With PET-OMAD-S (machine-learned potential), we obtain for orthorhombic C4Mo3Ta (#65) a ΔHf of -0.11 eV atom⁻¹.

With r2SCAN meta-GGA, we obtain for orthorhombic InSn (#21) (remark: doubtful: it includes the strain energy of another functional's geometry) a ΔHf of 0.08 eV atom⁻¹.

Calculations on kyanite (Al2O5Si) with SCAN (remark: doubtful: it includes the strain energy of another functional's geometry) yield a ΔHf of -3.31 eV atom⁻¹. When it is measured, the formation enthalpy is -2593.7 kJ/mol (kyanite, 298 K).

Calculations on rutile-type IrO2 with vdW-DF2 yield a ΔHf of -1.13 eV atom⁻¹. In the lab, it shows a formation enthalpy of -241.5 kJ/mol, or -0.8343 eV/atom (298 K).

With SevenNet-l3i5 (machine-learned potential), we obtain for tetragonal O2SnZn (#99) (remark: doubtful: it includes the strain energy of another functional's geometry) a ΔHf of -1.15 eV atom⁻¹.

With r2SCAN meta-GGA, we obtain for orthorhombic Hf2KO6Sc (#38) a ΔHf of -3.45 eV atom⁻¹.

Calculations on farringtonite Mg3O8P2 (#14) with GGA-PBE yield a ΔHf of -2.66 eV atom⁻¹. As measured, Mg3O8P2 (P21/c) has a formation enthalpy of -3780 kJ/mol, or -3.014 eV/atom (powder, 298 K, tabulated thermochemical value).

Calculations on tetragonal AgO6ScTi2 (#121) with MACE-MPA-0+D3(BJ) (machine-learned potential) yield a ΔHf of -2.76 eV atom⁻¹.

With SevenNet-l3i5 (machine-learned potential), we obtain for MnCo (P-6m2) a ΔHf of -0.07 eV atom⁻¹.

Calculations on monoclinic Ge5P8Si (#6) with r2SCAN meta-GGA yield a ΔHf of 0.21 eV atom⁻¹.

Calculations on rhombohedral C3SiTa2Zr2 (#160) with PET-OMAD-S (machine-learned potential) yield a ΔHf of -0.76 eV atom⁻¹.

Calculations on trigonal Ga4In4S3Se5 (#156) with r2SCAN+D3(BJ) (remark: doubtful: it includes the strain energy of another functional's geometry) yield a ΔHf of -0.67 eV atom⁻¹.

With DFT-LDA, we obtain for O3-NaO2Ti (remark: doubtful: it includes the strain energy of another functional's geometry) a ΔHf of -2.79 eV atom⁻¹.

With rSCAN, we obtain for hexagonal BiSbTi6 (#187) (remark: doubtful: it includes the strain energy of another functional's geometry) a ΔHf of -0.25 eV atom⁻¹.

With SevenNet-l3i5 (machine-learned potential), we obtain for Y2ScAlO6 (R-3) a ΔHf of -3.36 eV atom⁻¹.

Calculations on monoclinic Ag6AuIn4Ni (#8) with WC (remark: doubtful: it includes the strain energy of another functional's geometry) yield a ΔHf of -0.06 eV atom⁻¹.

Calculations on CsFeSnO4 (Imm2) with PBE+U yield a ΔHf of -1.83 eV atom⁻¹.

With GGA-PBEsol, we obtain for CsCl-type NiSi a ΔHf of -0.39 eV atom⁻¹. In the lab, NiSi (Pnma) shows a formation enthalpy of -86.1 kJ/mol (298 K).

With PET-OMAD-S (machine-learned potential), we obtain for AuAgTl6 (R-3m) a ΔHf of 0.11 eV atom⁻¹.

Calculations on monoclinic GeN8Si5 (#6) with PET-MAD-S 1.6 (machine-learned potential) yield a ΔHf of -1.11 eV atom⁻¹.

With r2SCAN meta-GGA, we obtain for rhombohedral Al3As3In2P2 (#160) (remark: doubtful: it includes the strain energy of another functional's geometry) a ΔHf of -0.52 eV atom⁻¹.

Calculations on cubic Ga4MgO8Zn (#216) with GGA-PBE (remark: doubtful: it includes the strain energy of another functional's geometry) yield a ΔHf of -1.93 eV atom⁻¹.

Calculations on Sr2AlVO6 (Fm-3m) with TPSS (remark: doubtful: it includes the strain energy of another functional's geometry) yield a ΔHf of -2.92 eV atom⁻¹.

With GGA-PBEsol, we obtain for Al3PAsSb (P3m1) (remark: doubtful: it includes the strain energy of another functional's geometry) a ΔHf of -0.32 eV atom⁻¹.